Simulation summary

Task: estimate the DFT-HSE06 result for a Si dopant on a Sn site (site 2 of 2) in SnGe$_{5}$ (P1, No. 1) (1 in 6).
Answer: theoretical widest gap near the Fermi level 0.363 eV and theoretical gap between filled and empty levels 0.363 eV

Q: What does DFT-HSE06 give for Cu3TaTe4 (P-43m)?
A: The theoretical widest gap near the Fermi level is 1.788 eV and the theoretical gap between filled and empty levels is 1.788 eV.

When Ag2GeS3 (Cmc21) is measured, the band gap is 1.98 eV (optical absorption edge).
Q: What does DFT-HSE06 give for Ag2GeS3 (Cmc21)?
A: The theoretical widest gap near the Fermi level is 1.702 eV and the theoretical gap between filled and empty levels is 1.702 eV.

Task: estimate the DFT-HSE06 result for HgBeS$_{2}$ (I$\bar{4}$2d, No. 122).
Answer: theoretical widest gap near the Fermi level 2.520 eV and theoretical gap between filled and empty levels 2.520 eV

Q: What does DFT-r2SCAN give for Zn$_{3}$Cd$_{4}$S$_{6}$Se (R3m, No. 160)?
A: The theoretical widest gap near the Fermi level is 1.202 eV and the theoretical gap between filled and empty levels is 1.202 eV.

Q: What does DFT-PBEsol give for NbCu$_{3}$SeTe$_{3}$ (R3m, No. 160)?
A: The theoretical widest gap near the Fermi level is 0.825 eV and the theoretical gap between filled and empty levels is 0.825 eV.

Q: What does DFT-PBEsol give for C substituting for P in Ag3PSe4 (Pmn21) (1 in 4)?
A: The theoretical widest gap near the Fermi level is 0.335 eV and the theoretical gap between filled and empty levels is 0.000 eV.

Task: estimate the r2SCAN0 result for a Nb dopant on an In site in wolframite TaInO$_{4}$ (P2/c, No. 13) (1 in 4).
Answer: theoretical widest gap near the Fermi level 3.572 eV, theoretical gap between filled and empty levels 2.579 eV, net spin moment of the cell 2 μB and largest spin moment on one atom 1.520 μB

Task: estimate the DFT-HSE06 result for a neutral Cs monovacancy in CdMg$_{3}$CsAs$_{3}$ (Pmm2, No. 25) (32-atom cell).
Answer: theoretical widest gap near the Fermi level 1.787 eV and theoretical gap between filled and empty levels 0.000 eV

Q: What does DFT-HSE06 give for a neutral Te vacancy (next to 3 Cd and 1 Mg) in MgCd3SeTe3 (Amm2) (32-atom cell)?
A: The theoretical widest gap near the Fermi level is 1.640 eV and the theoretical gap between filled and empty levels is 1.640 eV.

As measured, undoped CdCu2SiS4 (wurtz-stannite, Pmn21) has a band gap of 2.45 eV (300 K, indirect).
Q: What does DFT-HSE06 give for a W dopant on a Cd site in wurtz-stannite CdCu$_{2}$SiS$_{4}$ (1 in 4)?
A: The theoretical widest gap near the Fermi level is 0.964 eV, the theoretical gap between filled and empty levels is 0.964 eV, the net spin moment of the cell is 2 μB and the largest spin moment on one atom is 1.054 μB.

Task: estimate the DFT-PBEsol result for HfSr$_{2}$S$_{4}$ (Pbam, No. 55).
Answer: theoretical widest gap near the Fermi level 1.299 eV and theoretical gap between filled and empty levels 1.299 eV

Q: What does DFT-HSE06 give for a Cr dopant on a Mo site in a sheet of MoTe$_{2}$ (1 in 12)?
A: The theoretical widest gap near the Fermi level is 1.418 eV and the theoretical gap between filled and empty levels is 1.418 eV.

Task: estimate the DD-RSH-CAM result for a Si dopant on an Al site (site 2 of 2) in TiAl$_{4}$GeO$_{10}$ (Amm2, No. 38) (25% Si) (remark: doubtful).
Answer: theoretical widest gap near the Fermi level 4.106 eV, net spin moment of the cell 0.500 μB and largest spin moment on one atom 0.389 μB

Experimentally, undoped V2Zn3Pb3TeO14 (trigonal, P321) has a band gap of 3.68 eV.
Task: estimate the DFT-r2SCAN result for a Sb dopant on a Pb site in dugganite-type V$_{2}$Zn$_{3}$Pb$_{3}$TeO$_{14}$ (1 in 6).
Answer: theoretical widest gap near the Fermi level 1.946 eV and theoretical gap between filled and empty levels 0.697 eV

Q: What does DFT-PBEsol give for KLiSO4 (P63)?
A: The theoretical widest gap near the Fermi level is 5.455 eV and the theoretical gap between filled and empty levels is 5.455 eV.